HfTiNb4Mn2P4 [Pm] | MACE-MPA-0 (machine-learned potential) | Voigt–Reuss–Hill shear modulus 77.48 GPa | polycrystalline Young's modulus (Hill) 201.3 GPa | ω_max(Γ) of the simulation cell 443.7 cm^-1 | HfNb2MnP2–TiNb2MnP2 mixing energy (Pmn21 endmembers as reference) -0.665 meV atom⁻¹ | Poisson's ratio (Voigt–Reuss–Hill average) 0.299 | polycrystalline longitudinal elastic wave velocity vl 5.864 km s⁻¹
ordered Hf0.5Ti0.5O2(010) [No. 7], 15.8 Å thick | DFT-PBEsol | geometric slab thickness excluding atomic radii 14.73 angstrom
ordered CsBr0.5Cl0.5(11-20) [No. 166], 5.0 Å thick | HSE06@PBE | valence band maximum below the vacuum level 6.40 eV
SnCuO2 [No. 99] | r²SCAN+rVV10 (remark: doubtful: it relaxed to a cell whose proportions differ from the given one's by over 8%) | mean atomic volume 15.7 Å3/atom
ordered Mg0.25Zn0.75O [No. 215], point defect Al_Zn, 1/12 substitution | DFT-PBE | length of lattice vector a 4.617 angstrom | mean dopant–neighbour distance over the 4 closest atoms 1.812 angstrom | ΔV/V (per-atom volumes) -0.165 %
tetradymite-type Bi2Se2Te, nanosheet, 2 ML | r²SCAN+D4 | calculated lowest direct band-gap energy E_dir 0.994 eV; vs measured: bulk Bi2Se2Te (alloy, R-3m): band gap 0.25 eV (ARPES at 10-80 K)
ordered Ga0.5Al0.5N [No. 156] | DFT-PBE | calculated widest DOS gap near the Fermi level EF 2.889 eV | calculated occupied-unoccupied gap 2.889 eV
monoclinic InSe, nanosheet, 4 ML | DFT (r2SCAN) | harmonic average of the effective mass of holes over crystal directions 0.942 m_e
1T-HfSe2 [No. 164] | r²SCAN+rVV10 | calculated lowest direct band-gap energy E_dir 1.766 eV; vs measured: smallest direct gap 2.02 eV (1T, reflectivity)
β-HgS [F-43m] | DFT-PBEsol | K0 60 GPa; vs measured: HgS (cinnabar, P3121): bulk modulus 19.4 GPa (diamond-anvil powder XRD)
In4GaAlN6 [Cm], (010) surface, 15.3 Å film | PBE0@PBE | valence band maximum below the vacuum level 6.32 eV
YAl7N8 [No. 65], point defect C_N (site 2 of 3), 12.5% C doping | DFT-PBEsol (remark: doubtful) | total magnetization of the cell 0.308 μ_B | max. atomic spin moment ms 0.079 μ_B
NaMnH4(010) [No. 65], 6.8 Å thick | DFT-PBE | net magnetization 0.47 Bohr magnetons per atom
InGaTe2 [R-3m] | MS2 | electronic density of states near the Fermi level (within about 0.2 eV) 0.398 states/eV per atom | Fermi-surface average of vF 9.703 10⁵ m/s
HfO2, (100)-oriented film, thickness ≈ 9 Å, Ti substituted for the outermost Hf | DFT (LDA) | calculated lowest direct band-gap energy E_dir 1.432 eV
Sn2GeSiO8 [No. 10] | HSE06@PBE | calculated widest DOS gap near the Fermi level EF 3.315 eV | calculated occupied-unoccupied gap 3.315 eV
ordered InP0.25Sb0.75 [No. 25], point defect V_In^0 (next to 1 P and 3 Sb), pure-element reservoirs, 32-atom supercell | LAK (remark: doubtful: it includes the strain energy of another functional's geometry) | energy of formation 2.53 eV
GeSe2(010) [No. 43], 21.3 Å thick | PBE0@PBE | calculated energy band gap 3.08 eV; vs measured: bulk GeSe2 (P21/c): band gap 2.74 eV (at an unstated temperature)
Au2Cu(0001) [No. 164], 13.3 Å thick | DFT-PBEsol | surface energy σ 0.81 J/m^2
monoclinic WP2(100), 14.8 Å thick | DFT-PBEsol | average nearest-neighbor distance 2.396 angstrom | geometric slab thickness excluding atomic radii 13.08 angstrom | min. internuclear distance 2.200 angstrom
HfTi2VO8 [Cmmm], neutral O vacancy (next to 2 Ti and 1 V), 24-atom cell | DFT (LDA) (remark: doubtful) | electronic density of states near the Fermi level (within about 0.4 eV) 0.399 states/eV per atom | spin polarisation in the vicinity of the Fermi level 62.78 % | max. atomic spin moment ms 1.458 μ_B
Ga2AlAs2Sb [No. 156], point defect Te_As (next to 3 Al and 1 Ga), 1/8 substitution | DFT (r2SCAN) (remark: doubtful) | energy of substitution 1.00 eV
Ni2SbTe2(11-20) [No. 194], 3.9 Å thick | DFT-PBEsol (remark: doubtful: it includes the strain energy of another functional's geometry) | surface energy σ 0.75 J/m^2
tetragonal rutile VO2(100), 4.6 Å thick | DFT (r2SCAN) (remark: doubtful: it includes the strain energy of another functional's geometry) | surface energy σ 0.98 J/m^2
CuAu(010) [No. 12], 5.5 Å thick | DFT-PBE | electronic density of states near the Fermi level (within about 0.2 eV) 0.271 states/eV per atom
Sc3Sb2AsSe3Te6, nanosheet | rSCAN (remark: doubtful: it includes the strain energy of another functional's geometry) | E_mix (reference: ScSbSeTe2 and ScAsSeTe2 sheets of the same type) -2.924 meV atom⁻¹
Nb2W2Se7Te [No. 8] | DFT (LDA) (remark: doubtful: it includes the strain energy of another functional's geometry) | formation enthalpy -0.67 eV/atom
CaPbTe2, (11-20)-oriented film, t_film ≈ 9 Å, surface ∥ parent {110}_cubic, outermost Te → Se | HSE06@PBE | calculated energy band gap 2.06 eV
alpha-ZrSi [Pnma], (001) surface, 10.6 Å film | MACE-MPA-0 (machine-learned potential) | surface energy σ 2.21 J/m^2
ordered PtGe0.5Si0.5 [No. 51] | DFT-PBE | formation enthalpy -0.46 eV/atom
La5Bi3 [No. 193] | DFT-PBE | electronic density of states near the Fermi level (within about 0.4 eV) 1.038 states/eV per atom
NbMoN2 [No. 156] | DFT-PBE | electronic density of states near the Fermi level (within about 0.2 eV) 0.335 states/eV per atom | Voigt–Reuss–Hill shear modulus 213.6 GPa | polycrystalline Young's modulus (Hill) 526.4 GPa | C11 567.2 GPa | C12 185.3 GPa | C13 186.3 GPa